crystal & space group & system & theory & result & measured \\
\hline
RuAs2O6 & P-31m & - & DD-r2SCANH with spin-orbit coupling & calculated VBM–CBM gap 2.01 eV & - \\
Hg$_3$Br$_2$ & C2/m & - & r2SCAN+D4 & electron density-of-states effective mass 0.44 mₑ; closest approach in energy of the next band to the lowest conduction band in the vicinity of the CBM 1.86 eV; effective electron mass m$_n$* in the direction of lowest mass 0.11 mₑ; effective electron mass m$_n$* in the direction of largest mass 0.63 mₑ; energy of the next band above the CBM at the same k-point, relative to the CBM 2.23 eV; m*$_{DOS}$,h 1.14 mₑ & - \\
Sn3SeS2 & P31 & - & HSE06 & calculated VBM–CBM gap 0.37 eV & - \\
KNaTi$_2$O$_5$ & Cm & - & r2SCAN & D$_{calc}$ 2.96 g/cm3; energy above the lowest-energy combination of other phases 39 meV atom⁻¹; cohesive energy per atom 5.71 eV atom⁻¹ & - \\
β-tin-type InSb & I$\bar{4}$m2 & - & r2SCAN+rVV10, for the best-conducting or the mean polarisation & lowest plasmon energy for the electric field along the most conductive direction or averaged over directions 13.38 eV & - \\
CsAu$_3$S$_2$ & P$\bar{3}$m1 & carriers: holes & a model fitted to full electron-phonon transport (PBEsol, on bands fitted to HSE06's, with spin-orbit coupling) & highest direction-averaged hole power factor (PF), modeled by a fit to full matrix elements 5.6 μW/(cm K²) & - \\
Y$_3$Au$_2$ & P4/mbm & compare: mixture & BEEF-vdW against the same mixture & formation energy from competing phases (BEEF-vdW) 22 meV atom⁻¹ & - \\
Lu$_2$CdS$_4$ & Fd$\bar{3}$m & - & r2SCAN & net magnetic moment μ 0.00 Bohr magnetons per atom & - \\
Ti3W2NiSi3 & Amm2 & - & r2SCAN & net magnetic moment μ 0.00 Bohr magnetons per atom & - \\
GaGeSbTe$_4$ & I$\bar{4}$ & - & r2SCAN+rVV10 & enthalpy of formation -0.09 eV atom⁻¹ & - \\
CrSCl & I4$_1$md & - & r2SCAN+rVV10 & maximum local magnetic moment 2.80 Bohr magnetons; magnetization 0.59 T; magnitude of the spin polarisation of the Fermi-level density of states 100 %; magnetic energy difference ΔE = E$_{other}$ − E$_{FM}$ (lowest-energy other order) 26 meV per magnetic atom & - \\
Na$_5$PS$_4$Cl$_2$ & Amm2 & - & r2SCAN & high-frequency dielectric constant 3.04 & - \\
MgPdGa & Pnma & - & PBEsol, at 300 K with vibrations & vibrationally corrected PBEsol equilibrium volume at 300 K 16.55 Å3/atom & - \\
Li$_2$Hg$_2$In & P4/mbm & - & r2SCAN & net magnetic moment μ 0.00 Bohr magnetons per atom & - \\
AuSe2Cl & Cmcm & temperature: 300, doping: 20 & r2SCAN & conductivity effective mass at an electron concentration of 10²⁰ cm⁻³ and 300 K 0.41 mₑ; complexity factor (n-type, 10²⁰ carriers/cm³, 300 K) 2.4; transport effective mass of holes for p = 10²⁰ cm⁻³ at 300 K 0.21 mₑ; complexity factor (p-type, 10²⁰ carriers/cm³, 300 K) 2.4; two-signed thermopower at 300 K 18 uV/K & - \\
TiAu2Zn & Fm-3m & - & r2SCAN & enthalpy of formation -0.38 eV atom⁻¹ & - \\
NH$_4$Ga(HPO$_3$)$_2$ & P6$_3$ & - & HSE06 & calculated VBM–CBM gap 6.59 eV & - \\
Ge$_3$Se$_2$Br$_2$ & C2/c & - & r2SCAN+rVV10 & D$_{calc}$ 4.92 g/cm3; energy above the lowest-energy combination of other phases 47 meV atom⁻¹; cohesive energy per atom 3.27 eV atom⁻¹ & - \\
CsAs$_3$O$_5$ & P2$_1$/c & - & r2SCAN+rVV10 & D$_{calc}$ 4.20 g/cm3; cohesive energy per atom 4.16 eV atom⁻¹ & - \\
LiAlCl$_4$ & I4$_1$/a & - & r2SCAN+rVV10 & enthalpy of formation -1.95 eV atom⁻¹ & - \\
Hg$_2$HfF$_6$ & R3m & - & r2SCAN & enthalpy of formation -2.73 eV atom⁻¹ & - \\
KZrSe2 & P63/mmc & - & r2SCAN & D$_{calc}$ 4.69 g/cm3; energy above the lowest-energy combination of other phases 14 meV atom⁻¹; cohesive energy per atom 4.47 eV atom⁻¹; Fermi-level density of states 0.47 per eV per atom & - \\
KLuS$_2$ & R$\bar{3}$m & - & HSE06 & calculated lowest direct bandgap 4.21 eV & - \\
InGaAl3As5 & P1 & - & HSE06 & calculated VBM–CBM gap 2.11 eV & - \\
LuSF & R$\bar{3}$m & - & r2SCAN & net magnetic moment μ 0.00 Bohr magnetons per atom & - \\
AgAlGe & Ama2 & wavelength: 633, thickness: 10 & PBEsol, for the best-conducting or the mean polarisation & lowest plasmon energy for the electric field along the most conductive direction or averaged over directions 14.59 eV & - \\
Zr2Se3S3 & Pm & - & r2SCAN+rVV10 & D$_{calc}$ 4.67 g/cm3; energy above the lowest-energy combination of other phases 48 meV atom⁻¹; cohesive energy per atom 4.97 eV atom⁻¹ & - \\
LaPaO$_4$ & P4/mmm & - & HSE06 & calculated VBM–CBM gap 3.85 eV & - \\
TiGe$_2$O$_6$ & P$\bar{3}$1m & without spin polarization & r2SCAN+rVV10 & V/N 9.5 Å3/atom & - \\
Na2BeSiTe4 & I-42m & - & r2SCAN+rVV10 & net magnetic moment μ 0.00 Bohr magnetons per atom & - \\
LuTiO3Cl & C2/m & - & r2SCAN & net magnetic moment μ 0.00 Bohr magnetons per atom & - \\
RbNbB$_2$O$_6$ & Cm & - & r2SCAN & V/N 14.3 Å3/atom & RbNbB2O6 (Pc): volume = 13.71 Å³/atom (diffraction) \\